Computed values

SnWO4(010)/cubic C(110) was studied in r2SCAN+rVV10, where its shortest distance across equals 2.26 Å.
Rh(110)/Cu3VS4(110) was studied in r2SCAN+rVV10, where its shortest distance across equals 2.15 Å and its interface dipole equals -0.946 eV.
Cmcm ZrSi2(010) on P43212 SiO2(101), fit 2 was studied in r2SCAN+rVV10 (remark: this method failed a lab check: work of separation), where its work of separation equals 2.15 J/m².
Within a learned potential, on a structure that it relaxed and DFT didn't, SrMg5Sb4 (P-3m1, #164) (partner: Mg(0001), face: (1 0 2)) is found to have a work of adhesion to Mg(0001) by a learned potential, on a structure that it relaxed and DFT didn't of 0.56 J/m², a wetting ratio with Mg(0001) by a learned potential, on a structure that it relaxed and DFT didn't of 0.435 and an energy of the interface with Mg(0001) by a learned potential, on a structure that it relaxed and DFT didn't of 0.59 J/m².
Sr(10-11)/InGaP2(112) [zincblende (110)] was studied in r2SCAN+rVV10, where its shortest distance across equals 2.96 Å and its interface dipole equals -1.79 eV.
Pnma SrIn2O4(001) on F-43m BAs(110) was studied in r2SCAN+rVV10 with HSE06 band edges, where its valence offset (film less substrate) equals -3.57 eV and its conduction offset (film less substrate) equals -1.84 eV.
GaAs0.8125P0.125Sb0.0625/Al0.9375Ga0.0625As on GaAs(001) was studied in HSE06 + SOC, where its electron barrier from the first layer into the second equals 0.112 eV, its hole barrier from the first layer into the second equals 0.602 eV, its computed first layer's gap equals 1.25 eV and its computed second layer's gap equals 1.97 eV.
SrTiO3(100)/InN(10-10) was studied in r2SCAN+rVV10, where its work of separation equals 1.64 J/m², its shortest distance across equals 1.91 Å and its interface dipole equals 0.413 eV.
the SiC(110) (F-43m)/rhombohedral LaAlO3(11-20) heterointerface was studied in r2SCAN+rVV10 with HSE06 band edges, where its valence offset (film less substrate) equals 2.86 eV and its conduction offset (film less substrate) equals -0.161 eV.
P(010)/NiCl2(0001) was studied in r2SCAN+rVV10, where its work of separation equals 0.259 J/m², its shortest distance across equals 3.50 Å and its interface dipole equals -0.359 eV.
Within r2SCAN, harmonic, La2(CN2)3 (C2/c) is found to have a lowest optical phonon at Γ (negative if imaginary) by r2SCAN of 45 cm⁻¹, a highest phonon at Γ without the LO shift by r2SCAN of 2083 cm⁻¹, a lowest phonon among the waves that double the cell (negative if imaginary) by r2SCAN of 30 cm⁻¹, a most imaginary phonon (negative, or 0 if there is none) by r2SCAN of 0 cm⁻¹, a top of the phonon spectrum by r2SCAN of 2117 cm⁻¹ and a mean phonon frequency by r2SCAN of 562 cm⁻¹. Experiment gives it a highest zone-centre phonon of 2029 cm⁻¹ (powder, FT-IR in KBr pellet).
Fm-3m Li2S(111) on R-3m RbHoS2(0001) was studied in r2SCAN+rVV10, where its work of separation equals 0.252 J/m², its shortest distance across equals 3.24 Å and its interface dipole equals 0.965 eV.
Fm-3m Ca(111) on Pnma SrCaSn(101) was studied in r2SCAN+rVV10, where its shortest distance across equals 3.16 Å and its interface dipole equals 0.604 eV.
Within r2SCAN+rVV10, AgInSe2(101)/TlCl(110) is found to have a work of separation of 0.377 J/m², a shortest distance across of 2.49 Å and an interface dipole of 0.944 eV.
the SiSe2(010)/CrN(100) heterointerface was studied in r2SCAN+rVV10 with HSE06 band edges, where its valence offset (film less substrate) equals -1.39 eV and its conduction offset (film less substrate) equals -0.351 eV.
Pm-3m Pd3Sn(111) on R-3 ZnPtF6(01-12) was studied in r2SCAN+rVV10 with HSE06 band edges (remark: this method failed a lab check: a barrier's change between two metals on one substrate), where its electron barrier equals 0.683 eV and its hole barrier equals 3.58 eV.